DFT results

1. ditantalum pentoxide in No. 59, Cr_Ta defect, dopant: Cr, 25%: DFT-HSE06 (remark: doubtful: differences from other cells or methods may come from unequal k-meshes, smearings or other settings) largest spin moment on one atom 0.912 μB
2. CoCuC8N12 in No. 65: r2SCAN+rVV10 (remark: not the ground state; doubtful) largest spin moment on one atom 0.928 μB
3. Ir2BiO6 in No. 162, (11-20) slab, 5.3 Å thick film: HISS (remark: not the ground state) largest spin moment on one atom 0.303 μB
4. Ni4ZnO5 in C2/m, (100) surface, 12.8 Å film: HISS (remark: not the ground state) largest spin moment on one atom 1.762 μB
5. RbGeVCl6 in No. 149, (11-20) slab, 6.5 Å thick film: DFT-r2SCAN largest spin moment on one atom 1.761 μB
6. SrRuO3 in Imma: DFT-HSE06 largest spin moment on one atom 1.442 μB [experiment: SrRuO3 (Pnma): ordered moment 1.4 μB (for Ru, at a low temperature, by neutron diffraction, on a powder)]
7. vanadium(IV) oxyfluoride in No. 34: r2SCAN+D3(BJ)-ATM largest spin moment on one atom 0.816 μB
8. Gd3Cu3Sb4 in I-43d: HISS largest spin moment on one atom 7.077 μB
9. CsTbS2 in No. 166: HSE06+SOC largest spin moment on one atom 5.832 μB, largest orbital moment on one atom, in size 1.203 μB
10. sodium ferrite in No. 7: DFT-r2SCAN largest spin moment on one atom 3.672 μB [experiment: NaFeO2 (β, Pna21): ordered moment 4.2 μB (for Fe, 290 K)]
11. plutonium monosilicide in No. 62, (0 0 1) slab, 11.2 Å thick film: DFT-HSE06 (remark: doubtful: the result may have an error that comes from the set-up or the analysis) largest spin moment on one atom 5.066 μB
12. palmierite-type strontium orthovanadate, Rh_Sr defect (10-fold site), site fraction 1/6: DFT-PBEsol (remark: doubtful: differences from other cells or methods may come from unequal k-meshes, smearings or other settings) largest spin moment on one atom 2.018 μB
13. Eu2O2S in No. 164, (11-20) slab, 3.8 Å thick film: DFT-HSE06 (remark: doubtful: differences from other cells or methods may come from unequal k-meshes, smearings or other settings) largest spin moment on one atom 5.941 μB
14. U2AsN2 in No. 164: HISS largest spin moment on one atom 1.327 μB [experiment: ordered moment 1.6 μB (for U, at 4 K, by neutron diffraction)]
15. MnRhCl6 in No. 5, two-dimensional (2D) nanosheet, 1-layer-thick film: DFT-HSE06 largest spin moment on one atom 3.756 μB
16. Rb4IrO4 in No. 12: DFT-HSE06 largest spin moment on one atom 1.433 μB
17. Cr2AgS4 in C2/m, (001) surface, 5.3 Å film: DFT-r2SCAN (remark: doubtful) largest spin moment on one atom 0.539 μB
18. magnesium boronitride in No. 194, Cr_Mg defect (4-fold site), site fraction 1/18: DFT-r2SCAN (remark: doubtful) largest spin moment on one atom 3.057 μB
19. CaCr2HfO6 in R3: vdW-DF largest spin moment on one atom 2.556 μB
20. NaMgAsO4 in I-4, Mo substituting for As, 1 in 5: DFT-PBEsol (remark: doubtful: the result may have an error that comes from the set-up or the analysis) largest spin moment on one atom 0.466 μB
21. lanthanum orthotantalate in No. 36, Pd_Ta defect, dopant: Pd, 25%: WC (remark: doubtful: the cells may be in different spin or electronic states, so their differences needn't come from the stated change) largest spin moment on one atom 0.595 μB
22. Mn15RuN16 in No. 229: DFT-HSE06 (remark: not the ground state) largest spin moment on one atom 3.779 μB
23. Ru2Ir9Co in P4/mmm: vdW-DF2 (remark: doubtful) largest spin moment on one atom 0.005 μB
24. CrAuSe4 in P2/m: r2SCAN+rVV10 largest spin moment on one atom 2.989 μB
25. Li2MgCoF6 in No. 146: r2SCAN+rVV10 largest spin moment on one atom 2.767 μB
26. BaCuCrAs2 in No. 119, (1 0 0) slab, 4.1 Å thick film: DFT-HSE06 largest spin moment on one atom 3.408 μB
27. Cs2ZnSi in Cmcm, neutral Cs vacancy, 32-atom cell: M11 largest spin moment on one atom 0.139 μB
28. orthorhombic yttrium monoaluminate, Mo_Al defect, site fraction 1/8: HISS (remark: doubtful: differences from other cells or methods may come from unequal k-meshes, smearings or other settings) largest spin moment on one atom 1.868 μB
29. NpS2 in P4/nmm: HISS largest spin moment on one atom 3.594 μB
30. TiMnIrSn in No. 216, (1 1 0) slab, 4.4 Å thick film: PBEsol+SOC (remark: doubtful) largest spin moment on one atom 3.344 μB, largest orbital moment on one atom, in size 0.050 μB
31. haradaite (SrVSi2O7): WC largest spin moment on one atom 1.000 μB
32. TiPt4Se5Te5 in No. 156: HSEsol largest spin moment on one atom 0.023 μB